r²SCAN+rVV10 run on Tl2LuYO4 (P3m1, no. 156) finished: volumetric mass density = 9.13 g/cc, ΔE vs. competing phases = 34 meV/atom, cohesive energy Ec = 5.80 eV per atom
DFT (r2SCAN) run on Cs8Lu3Al5O16 (P2_1, no. 4) finished: V/N = 18.9 A^3/atom
r²SCAN+U run on KSrCoF6 (P-1) finished: volumetric mass density = 4.01 g/cc, ΔE vs. competing phases = 33 meV/atom
DFT (r2SCAN) run on PbRu2O6 (P-31m, no. 162) finished: volumetric mass density = 6.89 g/cc, ΔE vs. competing phases = -17 meV/atom, cohesive energy Ec = 4.78 eV per atom
DFT (r2SCAN) run on ScOs2O6 (P2_1/m, no. 11) finished: E_form = -1.80 eV per atom
DFT (r2SCAN) run on SrAlSn (P-6m2) finished: volumetric mass density = 4.41 g/cc, ΔE vs. competing phases = 21 meV/atom, cohesive energy Ec = 3.39 eV per atom, DOS at the Fermi level = 0.36 per eV per atom
r²SCAN+U+rVV10 run on WI2Cl2 (C2/m, no. 12) finished: calculated E_gap = 0.71 eV
r²SCAN+rVV10 run on ordered Hf0.5Zr0.5I2 (P2_1/m, no. 11) finished: V/N = 31.8 A^3/atom
a study of an altermagnet's splitting in HSE06 (with r²SCAN+U's k-mesh correction) run on MgFe3O2(PO4)2 (C2) (remark: from a coarse k-mesh) finished: average altermagnetic spin splitting (HSE06) = 0.307 eV
hybrid DFT (HSE06) run on SrTcO3 (Pnma) finished: electronic band gap at the HSE06 level = 2.68 eV
G₀W₀@r²SCAN run on LuHf2TaO8 (P1, no. 1) finished: min. Eg^dir (G0W0, r2SCAN start) = 6.37 eV, smallest vertical gap minus band gap by single-shot GW on r2SCAN orbitals = 0.16 eV
a learned potential, which relaxed it where DFT didn't run on strontium cyanate (P1, no. 1) finished: MLIP-relaxed volume = 11.83 A^3/atom, MLIP formation energy of the MLIP-relaxed structure = -1.305 eV per atom, ML-potential energy above competing phases at the potential's own optimised structure = 98 meV/atom
DFT (r2SCAN) run on Mn2CoCuSb2 (I-42d, no. 122) finished: magnetic moment = 1.34 μB/atom
DFT (PBE) run on BaHf(BO3)2 (R-3c, no. 167) finished: E_form = -2.96 eV per atom
r²SCAN linear response, Monte Carlo run on LaFeN2 (P3_121, no. 152) finished: T_N (linear response) = 1623 K
r²SCAN+rVV10 run on RaPdF4 (P4_2/mmc, no. 131) finished: V/N = 21.4 A^3/atom
r²SCAN+rVV10 run on AgAl2Cl8 (C2/m, no. 12) finished: E_form = -1.47 eV per atom
DFT (r2SCAN) run on KCu2ZnH5 (I4/mcm, no. 140) finished: magnetic moment = 0.00 μB/atom
DFT (r2SCAN) run on La3Pr2Au4 (P6_3/mcm, no. 193) finished: V/N = 28.7 A^3/atom
DFT (PBE) run on Ti4TaNb5 (P4/mmm) finished: magnetic moment = 0.00 μB/atom
DFT (r2SCAN) run on Na2MnN2 (Ibam, no. 72) finished: volumetric mass density = 3.30 g/cc, ΔE vs. competing phases = -29 meV/atom, cohesive energy Ec = 3.37 eV per atom
hybrid DFT (HSE06) run on chalcopyrite LiInS2 (I-42d) finished: calculated minimum direct band gap = 3.30 eV, volumetric mass density = 3.38 g/cc, ΔE vs. competing phases = -98 meV/atom [experiment: LiInS2 (Pna21): band gap 3.57 eV (298 K), density 3.52 g/cm³ (single crystal, as-grown, yellowish)]
r²SCAN+rVV10 run on RhSCl (P-3m1, no. 164) finished: V/N = 18.6 A^3/atom
DFT (r2SCAN) run on NaCo2Te2 (I4/mmm, no. 139) finished: volumetric mass density = 5.71 g/cc, ΔE vs. competing phases = 163 meV/atom, cohesive energy Ec = 3.26 eV per atom, DOS at the Fermi level = 0.30 per eV per atom
hybrid DFT (HSE06) run on RbKCa2P2 (P4/nmm, no. 129) finished: calculated E_gap = 2.44 eV
DFT (r2SCAN) run on YbNi2H6 (C2/m, no. 12) finished: volumetric mass density = 7.22 g/cc, cohesive energy Ec = 3.14 eV per atom, DOS at the Fermi level = 0.536 per eV per atom
DFT (r2SCAN) run on GdCo4B4 (P4_2/n, no. 86) finished: bulk modulus K = 225 GPa
r²SCAN+rVV10 run on 4H-germanium (P6_3/mmc, no. 194) finished: E_form = 0.01 eV per atom
DFT (r2SCAN) run on La2ThAl3 (Cmcm, no. 63) finished: V/N = 28.9 A^3/atom
DFT (PBE) run on titanium mononitride (P6_3/mmc, no. 194) finished: volumetric mass density = 5.18 g/cc, ΔE vs. competing phases = 232 meV/atom, cohesive energy Ec = 6.76 eV per atom, DOS at the Fermi level = 0.44 per eV per atom [experiment: TiN (NaCl type, Fm-3m): density 5.398 g/cm³ (298 K, theoretical density from lattice constant), cohesive energy 6.6 eV per atom]
r²SCAN+rVV10 run on CsAg2Br3 (Cmcm, no. 63) finished: bulk modulus K = 16 GPa
hybrid DFT (HSE06) run on MgSnN2 (I41/amd) finished: calculated E_gap = 2.83 eV [experiment: MgSnN2 (alloy, Fm-3m): band gap 2.3 eV]